DFT results

We ran DFT-PBE on W2IrAg (Pmm2, No. 25) (at 3 GPa) and found that its density of states N(E) averaged over approximately E_F ± 0.2 eV is 0.665 states/eV per atom and its mean magnitude of the group velocity on the Fermi surface is 3.875 10⁵ m/s.
When MnFeCr4S8 (F-43m, No. 216) is calculated with DFT-PBEsol (remark: not the ground state), the lattice parameter along the a axis is 9.876 angstrom, the volumetric mass density is 3.966 g/cm^3 and the mean nearest-neighbour distance is 2.318 angstrom.
When Mn3Ru3Sn2 (P4mm, No. 99) is calculated with DFT-PBEsol, the density of states N(E) averaged over approximately E_F ± 0.2 eV is 1.022 states/eV per atom, the spin polarization around the Fermi energy is 13.02 % and the largest on-site spin moment is 2.811 μ_B.
When TiAg (P4/nmm, No. 129) (in the unit cell of TiCu) is calculated with PBEsol+SOC, the density of states N(E) averaged over approximately E_F ± 0.2 eV is 0.505 states/eV per atom.
When NbP (P-6m2, No. 187) is calculated with DFT-PBE, the electronic DOS g(E_F) is 0.221 states/eV per atom and the mean magnitude of the group velocity on the Fermi surface is 3.502 10⁵ m/s.
When Pb3MgS4 (R-3m, No. 166) is calculated with PET-MAD-S 1.6 (machine-learned potential), the formation enthalpy is -0.91 eV/atom.
In experiments on Gd3SnC (Pm-3m), a = 4.93 Å (cubic antiperovskite). We ran DFT-PBE on Gd3SnC (Pm-3m) and found that its volumetric mass density is 8.258 g/cm^3, its mean nearest-neighbour distance is 2.679 angstrom, its lattice parameter along the a axis is 4.948 angstrom and its mean bond length between the Sn site and its 12 nearest neighbours is 3.499 angstrom.
We ran rigid-ion Morse (force field) on ScAl3O6 (Cm, No. 8) (+1% isotropic strain within the (100) plane) and found that its E(ε) − E(0) is 0.445 meV per atom and its avg. in-plane stress (+ = tension) is 0.753 GPa.
When TiPt2NiSi4 (Pm, No. 6) is calculated with DFT-PBE, the formation enthalpy is -0.52 eV/atom.
When HfMn6Sn6 (P6/mmm, No. 191) (FM state) is calculated with DFT-PBEsol, the magnetic moment per atom is 0.98 μB/atom.
When Ti4CoAlN2 (P-6m2, No. 187) (at 4.5 GPa) is calculated with DFT-r2SCAN, the theoretical electronic band gap is 0.00 eV.
When a 2D sheet of TiVPbS6 is calculated with DFT-PBEsol, the WF is 6.01 eV.
As measured, SiO2 (P3121) has a volume of 12.58 Å³/atom (diffraction). We ran BLYP on fluorite-type SiO2 (Fm-3m) and found that its V/N is 8.2 A^3/atom.
When Ba3CaAs2O (P4/mmm, No. 123) is calculated with DFT-PBEsol, the density of states N(E) averaged over approximately E_F ± 0.2 eV is 0.224 states/eV per atom.
When Al3PAs2 (P3m1, No. 156) is calculated with rSCAN, the m_h* (harmonic average over directions) is 0.298 m0.
We ran DFT (LDA) on MoRu2Co (P-6m2) and found that its magnetic moment per atom is 0.29 μB/atom.